fluorite UO2 by HSE06+D3 (remark: in its own antiferromagnetic order) -> net moment 0.0 μB per atom
α-CuN3 by OFR2 -> energy of formation 0.6 eV per atom [lab value: formation enthalpy = 66.7 kcal/mol (298 K, azide)]
zinc-blende AlAs [F-43m], on the r2SCAN structure by r2SCAN with independent particles and G0W0's gap, at long wavelengths -> refractive index 2.77, birefringence 0.000 [lab value: refractive index = 3.2 (sphalerite, at 540 nm)]
CuHg(SeO3)2 [P21/c] by B3LYP (remark: it relaxed far from the starting structure) -> lattice constant a 7.520 Å, lattice constant b 11.878 Å, lattice constant c 8.098 Å, cell angle β 98.23 degrees
hexagonal YInO3 [P63cm] by r2SCANh -> theoretical least direct gap 3.72 eV
CsCl-type TiRu by rVV10 -> energy of formation -0.8 eV per atom [lab value: formation enthalpy = -154 kJ/mol (calorimetry)]
rock salt RbI [Fm-3m] by r2SCAN0 -> theoretical least direct gap 5.84 eV [lab value: optical gap = 5.7 eV (lowest absorption peak)]
A15 Mo3Al [Pm-3n] by RPBE -> lattice constant a 4.991 Å [lab value: a = 4.95 Å (A15)]
Bi2O2Se [I4/mmm] by HSEsol -> static permittivity 203 [lab value: static permittivity = 150 (along c)]
srebrodolskite (Ca2Fe2O5) by PBE+U -> isotropic shear modulus 53.0 GPa, isotropic Young's modulus 139 GPa, isotropic Poisson's ratio 0.310, elastic constant C11 192 GPa, elastic constant C12 85.8 GPa, elastic constant C13 85.3 GPa
RhSi [P21/c] by HSE06+D3 -> lattice constant a 4.524 Å, lattice constant b 4.522 Å, lattice constant c 5.421 Å, cell angle β 116.90 degrees [lab value: a = 4.589, b = 4.573, c = 5.524 Å (powder, on the paper's own axes)]
CdCl2-type NiI2 by B3LYP (remark: it relaxed far from the starting structure) -> spin moment of Ni 1.50 μB [lab value: ordered moment = 1.6 μB (for Ni, 4.2 K, neutron diffraction)]
EuIr2Si2 [I4/mmm] by r2SCAN+rVV10 -> longitudinal speed of sound 5.06 km/s, transverse speed of sound 3.07 km/s, Debye temperature 391 K [lab value: Debye temperature = 270 K (single crystal, calorimetric, low-temperature specific heat)]
AuBe5-type ZrNi5 [F-43m] by optB88-vdW -> longitudinal speed of sound 5.93 km/s, transverse speed of sound 3.14 km/s, Debye temperature 450 K [lab value: Debye temperature = 485 K (AuBe5 type)]
Ba2ZnV2O8 [P21/c] by r2SCAN+rVV10 -> cohesive energy 5.86 eV per atom
cubic BaZrO3 [Pm-3m] by SCAN -> isotropic shear modulus 101 GPa, isotropic Young's modulus 251 GPa, isotropic Poisson's ratio 0.241, elastic constant C11 315 GPa, elastic constant C12 84.0 GPa, elastic constant C13 84.0 GPa [lab value: shear modulus = 103 GPa, Young's modulus = 240.5 GPa (polycrystal, 96% dense, 298 K), Poisson's ratio = 0.237 (polycrystal, 96% dense, 298 K)]